Simulation summary

Within DFT-r2SCAN, Co2Si2Zr (I4/mmm) is found to have a volume of 13.3 Å^3/atom.

Within DFT-r2SCAN, SrMnSb2 (P4/nmm) (-0.75% biaxial strain in the (001) plane) is found to have a volume of 28.1 Å^3/atom.

Within HSE06+D3, Kr (krypton) (R-3m) (at 8 GPa) is found to have a volume of 29.0 Å^3/atom.

Co3IrNi2Ru2 (Pmmm) was studied in DFT-PBEsol, where its DOS near E_F (about ±0.2 eV) equals 1.229 states/eV per atom, its spin polarisation near the Fermi level equals -10.84 % and its maximum site-projected spin moment equals 1.547 Bohr magnetons.

Sc2SnSe (Cmcm) was studied in DFT-r2SCAN, where its theoretical density equals 5.371 g/cm^3, its average nearest-neighbour interatomic distance equals 2.728 Å, its unit-cell parameter a equals 4.033 Å, its cell length b equals 21.67 Å, its c-axis lattice parameter equals 4.070 Å and its average Sn-site bond length (9 nearest neighbors) equals 2.998 Å.

Within DFT-PBEsol, MnTa4 (I4/m) is found to have a DOS near E_F (about ±0.2 eV) of 0.851 states/eV per atom, a shear modulus (VRH average) of 65.07 GPa, a Hill Young's modulus E_H of 177.8 GPa, a stiffness matrix element C11 of 298.4 GPa, a stiffness matrix element C12 of 176.0 GPa and a stiffness matrix element C13 of 183.4 GPa.

Within DFT-HSE06, MoPt12 (Im-3) is found to have a calculated electronic band gap of 0.00 eV.

Within DFT-HSE06, HgSSeZn (P6_3mc) is found to have a calculated minimum direct band gap of 1.199 eV and a harmonic mean of the directional hole effective masses of 0.266 mₑ.

Within DFT-PBEsol, AsCaO6Sb (P312) is found to have a harmonic mean of the directional hole effective masses of 3.484 mₑ.

Within CHGNet 0.3.0 (machine-learned potential), Br5CrCs2O (I4mm) (remark: without LO-TO splitting) is found to have a highest-frequency Γ mode without LO–TO splitting of 1197 cm⁻¹.

Within PET-MAD-S 1.6 (machine-learned potential), PbSnTe2 (P4/mmm) (-1.5% biaxial strain in the (001) plane) is found to have a volume of 32.9 Å^3/atom.

CuAu-ordered InGaP2 (P-4m2) (-2.4% biaxial strain in the (001) plane) was studied in DFT-PBEsol, where its harmonic mean of the directional hole effective masses equals 0.168 mₑ, its energy relative to the unstrained structure equals 9.588 meV/atom and its average in-plane stress (tensile positive) equals -2.853 GPa.

Within PET-OMAD-S (machine-learned potential), LaPdAl (P-6m2) (remark: doubtful: it relaxed to a cell whose proportions differ from the given one's by over 8%) is found to have a shear modulus (VRH average) of 9.77 GPa, a Hill Young's modulus E_H of 28.02 GPa, a stiffness matrix element C11 of 110.3 GPa, a stiffness matrix element C12 of 103.5 GPa, a stiffness matrix element C13 of 55.48 GPa and a stiffness matrix element C33 of 61.71 GPa.

Within OFR2, SrAg6As2 (P4/mmm) (at 3 GPa) is found to have a volume of 18.8 Å^3/atom.

Within HSEsol, CaIrPb2 (Cmcm) (+1% biaxial strain in the (001) plane) is found to have a DOS near E_F (about ±0.2 eV) of 0.394 states/eV per atom, an energy relative to the unstrained structure of 1.113 meV/atom and an average in-plane stress (tensile positive) of 0.883 GPa.

Within DFT-r2SCAN, HfTi3Si4 (Pmmm) is found to have a DOS near E_F (about ±0.2 eV) of 0.527 states/eV per atom.

Within PET-OMat-S (machine-learned potential), N8Ti3Y5 (R-3m) (+0.8% uniaxial strain along [1-100]) is found to have a volume of 12.6 Å^3/atom.

Within r2SCAN+SOC, SSb2Sr4 (I4/mmm) is found to have a formation energy from the elements of -1.51 eV per atom.

ErZrCo2 (Fm-3m) (+3% biaxial strain in the (110) plane) was studied in PBEsol+DMFT, where its largest long-lived d-shell local moment in the paramagnetic state equals 0.409 Bohr magnetons, its maximum instantaneous local moment of a d shell equals 1.480 Bohr magnetons and its quasiparticle mass enhancement 1/Z equals 1.690.

Within HSEsol, LaLuSi2 (Amm2) is found to have a DOS near E_F (about ±0.2 eV) of 0.540 states/eV per atom and an average band velocity magnitude at E_F of 4.079 10⁵ m/s.

Co2CrNNi (P4/mmm) was studied in DFT-PBEsol, where its theoretical density equals 8.038 g/cm^3, its average nearest-neighbour interatomic distance equals 1.991 Å, its unit-cell parameter a equals 3.666 Å, its c-axis lattice parameter equals 3.729 Å and its average Ni-site bond length (12 nearest neighbors) equals 2.607 Å.

Al5PdY (P4/mmm) (+0.5% uniaxial strain along [100]) was studied in rVV10, where its DOS near E_F (about ±0.2 eV) equals 0.318 states/eV per atom, its energy relative to the unstrained structure equals 0.203 meV/atom and its σ (uniaxial, tension positive) equals 0.758 GPa.

GeHf3N8Si2 (Cm) (at 10 GPa) was studied in DFT-HSE06, where its calculated electronic band gap equals 1.81 eV.

Within r2SCAN+D3(BJ), CuC2N3 (copper(I) dicyanamide) (Cmcm) is found to have a calculated electronic band gap of 2.32 eV.

Within DFT-r2SCAN, CaSc2O4 (calcium scandate) (Pnma) (+1.5% uniaxial strain along [010]) is found to have a unit-cell parameter a of 9.430 Å, a cell length b of 3.194 Å, a c-axis lattice parameter of 11.09 Å, a theoretical density of 3.857 g/cm^3, an average nearest-neighbour interatomic distance of 2.144 Å and a shortest Ca nearest-neighbour distance of 2.430 Å. Experiment gives CaSc2O4 (Pnma) a = 9.65, b = 3.16, c = 11.2 Å (diffraction, on the paper's own axes). Experiment gives unstrained CaSc2O4 (Pnma) a density of 3.89 g/cm³.

FeNi4PdSb (P4/mmm) was studied in optPBE-vdW, where its DOS near E_F (about ±0.4 eV) equals 0.670 states/eV per atom and its maximum site-projected spin moment equals 3.043 Bohr magnetons.

Ni2Si (dinickel silicide) (Fm-3m) was studied in PET-OMat-S (machine-learned potential), where its volume equals 12.5 Å^3/atom. As measured, Ni2Si (P63/mmc) has a volume of 10.22 Å³/atom (diffraction).

Within vdW-DF-C09, Ta5W3 (R32) (+1% uniaxial strain along [0001]) is found to have a DOS near E_F (about ±0.2 eV) of 1.093 states/eV per atom.

Ag2InS2Se (Cc) was studied in DFT-r2SCAN, where its shortest Ag nearest-neighbour distance equals 2.466 Å and its distance from Ag to its farthest first-shell neighbor equals 2.603 Å.

Fe3Si4 (C2/m) (no spin) was studied in DFT (LDA) (remark: doubtful: it includes the strain energy of another functional's geometry), where its E − E_FM (reference started ferromagnetic) equals -87.33 meV per Fe atom.

SrPbCo4C4 (I422) was studied in PBEsol+DMFT, where its largest long-lived d-shell local moment in the paramagnetic state equals 0.162 Bohr magnetons, its maximum instantaneous local moment of a d shell equals 1.422 Bohr magnetons and its quasiparticle mass enhancement 1/Z equals 1.243.

Within DFT-PBEsol, B4FeNi3 (Pmm2) is found to have a DOS near E_F (about ±0.2 eV) of 0.405 states/eV per atom, a spin polarisation near the Fermi level of -14.33 %, a maximum site-projected spin moment of 1.020 Bohr magnetons, a magnetocrystalline anisotropy energy (MAE, easy axis positive) of 0.004 meV/atom, a magnetocrystalline anisotropy energy per unit volume (positive values favor an easy axis) of 0.074 MJ/m³ and a local orbital moment on the most magnetic species of 0.011 Bohr magnetons.